Computed values

GaAl<sub>2</sub>As<sub>3</sub> (space group Immm) by DFT-LDA -> DOS within ~0.2 eV of E<sub>F</sub> 0.472 states/eV per atom
L21 MnPd<sub>2</sub>In, biaxially strained by +1.5% in the (001) plane by DFT-LDA -> DOS within ~0.2 eV of E<sub>F</sub> 0.530 states/eV per atom, ⟨v<sub>F</sub>⟩ 5.958 10⁵ m/s, spin polarization P close to the Fermi level -29.40 %, maximum site-projected spin moment 3.664 Bohr magnetons, strain energy 0.863 meV per atom, ⟨σ<sub>∥</sub>⟩ (tension positive) 0.416 GPa [observed: unstrained MnPd2In (Fm-3m): ordered moment = 4.3 μB (for Mn, by neutron diffraction)]
MoPt (space group Pmma) by GGA-PBEsol -> DOS within ~0.2 eV of E<sub>F</sub> 0.737 states/eV per atom, ⟨v<sub>F</sub>⟩ 3.722 10⁵ m/s
Cr2Se3 (space group R-3c) by AM05 -> DOS within ~0.2 eV of E<sub>F</sub> 0.148 states/eV per atom, spin polarization P close to the Fermi level 99.31 %, maximum site-projected spin moment 3.063 Bohr magnetons [observed: Cr2Se3 (R-3): ordered moment = 2.6 μB (for Cr, 6.5 K, quoted from the magnetic structure study of Adachi et al.)]
YBaCuFeO5 (space group P4mm) by r2SCAN meta-GGA (remark: not the ground state) -> DOS within ~0.2 eV of E<sub>F</sub> 0.110 states/eV per atom, spin polarization P close to the Fermi level 32.30 %, maximum site-projected spin moment 3.779 Bohr magnetons
AgInSn (space group P6<sub>3</sub>mc) by r2SCAN meta-GGA -> DOS within ~0.2 eV of E<sub>F</sub> 0.437 states/eV per atom, direction-averaged Drude plasma frequency 7.226 eV, basal-plane Drude plasma energy ħω_p 7.296 eV, c-axis unscreened plasma energy 7.084 eV, bulk resistivity × MFP, directional mean 10.20 10⁻¹⁶ Ω m², product of resistivity and electron mean free path in the ab plane 10.30 10⁻¹⁶ Ω m²
SrLaAuGa (space group F-43m), on the lattice of CaLaAuGa by WC -> DOS within ~0.2 eV of E<sub>F</sub> 0.685 states/eV per atom, ⟨v<sub>F</sub>⟩ 4.752 10⁵ m/s
CaYPt<sub>2</sub> (space group P4/mmm), uniaxial [001] strain of +1.5% by DFT-LDA -> DOS within ~0.2 eV of E<sub>F</sub> 0.416 states/eV per atom, strain energy 1.242 meV per atom, σ<sub>uniaxial</sub> (tensile > 0) 1.253 GPa
LaPtIrP2 (space group I-4m2) by GGA-PBEsol -> DOS within ~0.2 eV of E<sub>F</sub> 0.665 states/eV per atom, Voigt–Reuss–Hill shear modulus 28.67 GPa, Hill Young's modulus E<sub>H</sub> 79.88 GPa, elastic constant C<sub>11</sub> 232.7 GPa, elastic constant C<sub>12</sub> 112.2 GPa, elastic constant C<sub>13</sub> 89.01 GPa
Sr2PdIn3 (space group Cm) by r2SCAN meta-GGA -> DOS within ~0.2 eV of E<sub>F</sub> 0.335 states/eV per atom, direction-averaged Drude plasma frequency 3.236 eV, bulk resistivity × MFP, directional mean 31.13 10⁻¹⁶ Ω m²
Ca<sub>2</sub>RhNiGe<sub>2</sub> (space group P-4m2) by HSE06 hybrid DFT -> DOS within ~0.2 eV of E<sub>F</sub> 0.666 states/eV per atom, elastic constant C<sub>11</sub> 90.16 GPa, elastic constant C<sub>12</sub> -1.47 GPa, elastic constant C<sub>13</sub> 53.79 GPa, elastic constant C<sub>33</sub> 85.03 GPa, elastic constant C<sub>44</sub> 39.17 GPa
AgIr2CuAl4 (space group P4mm) by vdW-DF-C09 -> DOS within ~0.2 eV of E<sub>F</sub> 0.261 states/eV per atom
Zr<sub>2</sub>Se (space group P6<sub>3</sub>/mmc), biaxially strained by +1.5% in the (11-20) plane by TM -> DOS within ~0.2 eV of E<sub>F</sub> 0.555 states/eV per atom, strain energy 6.520 meV per atom, ⟨σ<sub>∥</sub>⟩ (tension positive) 3.228 GPa
Rh<sub>2</sub>Ru (space group Immm) by r²SCAN+rVV10 -> DOS within ~0.2 eV of E<sub>F</sub> 0.921 states/eV per atom, ⟨v<sub>F</sub>⟩ 4.981 10⁵ m/s
W<sub>3</sub>N (space group P6<sub>3</sub>22) by revTPSS -> DOS within ~0.2 eV of E<sub>F</sub> 0.518 states/eV per atom
SrCdO₂ (space group P4/mmm, No. 123) by SCAN -> DOS within ~0.2 eV of E<sub>F</sub> 0.082 states/eV per atom